First-principles data

r2SCAN run on tin niobium fluoride (SnNbF7) in P2_1/m, no. 11 finished: calculated least direct gap = 3.71 eV
HSE06+D3 run on LaBi3O2Se4 in R3m, no. 160 finished: calculated least direct gap = 1.28 eV, density = 7.94 g/cm³, energy above competing phases = 38 meV/atom
HSE06 run on cesium thallium lutetium fluoride (Cs2TlLuF6) in Fm-3m, no. 225 finished: calculated least direct gap = 6.29 eV
HSE06 run on magnesium aluminum sulfide (MgAl2S4) in R3m, no. 160 finished: calculated least direct gap = 2.00 eV [observed: MgAl2S4 (Pnma): optical gap = 4.33 eV (at 13 K, by optical absorption, on a single crystal)]
r²SCAN+U run on chromium molybdenum fluoride (CrMoF6) in P321, no. 150 finished: calculated least direct gap = 3.17 eV
r2SCAN run on rubidium gold telluride (RbAuTe) in Pmma, no. 51 finished: calculated least direct gap = 1.29 eV
r2SCAN run on rubidium hafnium zirconium oxide (Rb2HfZr3O9) in R3m, no. 160 finished: calculated least direct gap = 4.14 eV
HSE06 run on calcium aluminum antimonide (Ca3AlSb3) in Pnma, no. 62 finished: calculated least direct gap = 0.77 eV, calculated band gap with spin-orbit coupling = 0.56 eV [observed: band gap = 0.65 eV]
HSE06 run on RbGeBr3 in P212121 finished: calculated least direct gap = 3.87 eV
HSE06 run on Bi2B4O6Se3 in P-3, no. 147 finished: calculated least direct gap = 1.54 eV
HSE06 run on zinc iridium selenide (ZnIr2Se4) in Fd-3m, no. 227 finished: calculated least direct gap = 1.69 eV
r²SCANh run on ordered GeSe0.5S1.5 in C2, no. 5 finished: calculated least direct gap = 3.42 eV, density = 3.53 g/cm³, energy above competing phases = 10 meV/atom
r²SCANh run on zinc-blende AlP in F-43m, no. 216 finished: calculated least direct gap = 4.44 eV, density = 2.35 g/cm³ [observed: smallest direct gap = 3.62 eV (experimental value from Madelung's handbook), density = 2.4 g/cm³ (cubic, 300 K)]
r²SCAN+U run on ZnFeGaO4 in Imma finished: calculated least direct gap = 2.05 eV
r2SCAN run on cesium copper vanadium selenide (CsCu2VSe4) in Pma2, no. 28 finished: calculated least direct gap = 1.21 eV
HSE06 run on LiBa4B3N6 in R3m, no. 160 finished: calculated least direct gap = 3.80 eV
HSE06 run on LiYS2 in C2/m finished: calculated least direct gap = 2.43 eV, density = 3.27 g/cm³, energy above competing phases = 36 meV/atom
HSE06 run on cesium chromium chloride (CsCrCl3) in Cmcm, no. 63 finished: calculated least direct gap = 3.10 eV, density = 3.25 g/cm³
HSE06 run on barium titanium sulfide (BaTiS3) in Pm-3m, no. 221 finished: calculated least direct gap = 0.69 eV [observed: BaTiS3 (hexagonal, P63cm): band gap = 0.3 eV (approximate value)]
HSE06 run on UO2F2 in R-3m, no. 166 finished: calculated least direct gap = 5.00 eV
r2SCAN run on sodium lithium iron arsenide (NaLi2FeAs2) in I-42d, no. 122 finished: calculated least direct gap = 0.96 eV
HSE06 run on Cd(OH)2·H2O in Cmc2_1, no. 36 finished: calculated least direct gap = 4.13 eV
r²SCANh run on B1 BaTe finished: calculated least direct gap = 2.87 eV, density = 5.00 g/cm³ [observed: density = 5.13 g/cm³ (298 K)]
r2SCAN run on Li4Mn2(CN2)N2 in I4/mmm finished: calculated least direct gap = 1.59 eV
HSE06 run on LuHO in P4/nmm finished: calculated least direct gap = 4.36 eV, density = 8.25 g/cm³, energy above competing phases = 132 meV/atom
PBE run on Na4EuSi2Te6 in C2, no. 5 finished: calculated least direct gap = 0.41 eV
HSE06 run on B2O3 in Cc finished: calculated least direct gap = 8.36 eV
r2SCAN run on lithium gadolinium telluride (LiGdTe2) in R-3m, no. 166 finished: calculated least direct gap = 1.58 eV
PBE0 run on indium fluoride (InF3) in R-3c, no. 167 finished: calculated least direct gap = 7.08 eV, density = 4.34 g/cm³ [observed: band gap = 8.2 eV, density = 4.39 g/cm³ (hexagonal, 298 K)]
HSE06 run on K5CuO2I2 in Pbam, no. 55 finished: calculated least direct gap = 2.88 eV
HSE06 run on rubidium gold bromide (RbAuBr3) in I4/mmm, no. 139 finished: calculated least direct gap = 0.87 eV
r²SCAN+U run on Li3Co2RuO6 in C2/m finished: calculated least direct gap = 0.90 eV